Computed values

| Crystal | Symmetry | Case | Method | Remark | Result | experimental value |
|---|---|---|---|---|---|---|
| Fe3YLa2Si6 | C2/m | - | PET-OMat-S (machine-learned potential) | - | E_form -0.62 eV atom⁻¹ | - |
| Pb3Sn2S3Se2 | R3m | - | DFT-HSE06 | - | a 4.235 angstrom; cell parameter along the c axis 51.86 angstrom; D_calc 6.886 g/cm^3; mean distance to the closest neighbouring atom 2.965 angstrom | - |
| LaCaCsBr6 | P312 | - | DSH | - | computed minimum direct band gap 7.947 eV | - |
| AlInPAs | Pmm2 | -0.75% uniaxial deformation along [001] | DFT-r2SCAN | - | strain energy 0.285 meV per atom; stress along the uniaxial loading direction (positive for tension) -0.497 GPa | - |
| MoNi2 | C2/c | - | r2SCAN+rVV10 | - | E_form 0.01 eV atom⁻¹ | - |
| Au2YSi2 | I4/mmm | - | DFT-PBEsol | - | V/N 18.0 A^3/atom | - |
| AlPt4Ba | F-43m | - | r2SCAN+SOC | - | V/N 19.2 A^3/atom | - |
| AlCu2ScO4 | P-3m1 | - | DFT-PBEsol | - | elastic constant C33 477.0 GPa; elastic constant C44 27.11 GPa; polycrystalline Poisson's ratio ν (Hill average) 0.340; speed of sound (longitudinal, polycrystalline) 6.979 km s⁻¹; polycrystalline transverse sound velocity 3.438 km s⁻¹; θD^el 513.2 K | - |
| ordered Sc0.5Ga0.5N | R-3m | pressure: 2.5 GPa | DFT-HSE06 | - | computed minimum direct band gap 4.234 eV | - |
| 4Hb-tantalum(IV) sulfide | - | - | r2SCAN+D3(BJ) | - | V/N 19.1 A^3/atom | TaS2 (Fmm2): volume 35.06 Å³/atom (diffraction) |
| TiZrSi | I4/mmm | - | r2SCAN+rVV10 | - | average DOS within approximately ±0.2 eV of the Fermi level 0.909 states/eV per atom | - |
| Zn2Mg3Cu | Amm2 | in the unit cell of AgMg3Zn2 | DFT-HSE06 | - | computed electronic band gap 0.00 eV | - |
| PdCs2H6 | Fm-3m | - | HSE03 | - | computed electronic band gap 4.16 eV | - |
| Al2GaP2As | Imm2 | - | DFT-r2SCAN | - | a 3.919 angstrom; b-axis lattice constant 3.919 angstrom; cell parameter along the c axis 16.59 angstrom; D_calc 3.397 g/cm^3; mean distance to the closest neighbouring atom 2.389 angstrom | - |
| ZrSn2S2Se4 | P3m1 | - | HSE06+D3(BJ) | - | computed minimum direct band gap 1.530 eV; hole effective mass mh* harmonically averaged over directions 0.740 m₀; G_Hill 26.74 GPa; VRH-averaged elastic modulus E 66.19 GPa; elastic constant C11 131.1 GPa; elastic constant C12 32.16 GPa | - |
| Fr6O2IBr | P-6m2 | - | rVV10 | doubtful: it includes the strain energy of another functional's geometry | ΔE_mix vs. P63/mmc Fr3OI and P63/mmc Fr3OBr 2.155 meV per atom | - |
| SrBaNF | R3m | - | PET-MAD-S 1.6 (machine-learned potential) | - | elastic constant C44 9.18 GPa; polycrystalline Poisson's ratio ν (Hill average) 0.330 | - |
| GaInO3 | Cmc21 | +1.5% uniaxial deformation along [100] | r2SCAN+D3(BJ) | - | strain energy 1.637 meV per atom; stress along the uniaxial loading direction (positive for tension) 2.806 GPa | - |
| CsICl2 | P63/mmc | on the lattice of RbICl2 | DFT-PBEsol | without LO-TO splitting | highest phonon wavenumber at q = 0 (without LO–TO splitting) 296 1/cm | - |
| AuNaS3 | C2/c | - | DFT-HSE06 | - | D_calc 3.985 g/cm^3; mean distance to the closest neighbouring atom 2.287 angstrom; a 6.594 angstrom; b-axis lattice constant 11.17 angstrom; cell parameter along the c axis 7.158 angstrom; conventional unit-cell parameter β 92.16 degrees | - |
| Li2KCs3P2 | Pm | [001], [010] shear strain component = +3.38% | DFT-PBEsol | - | strain energy 0.982 meV per atom; shearing stress (τ) 0.288 GPa | - |
| Rb2KCsBr4F4 | Amm2 | - | DFT (LDA) | - | electron effective mass 1.00 m₀ | - |
| Al3CuSb2Te2 | P-4m2 | - | DFT-PBEsol | doubtful | electron effective mass 0.11 m₀ | - |
| Cu2AgNi | P2/m | - | DFT-PBEsol | - | E_form 0.15 eV atom⁻¹ | - |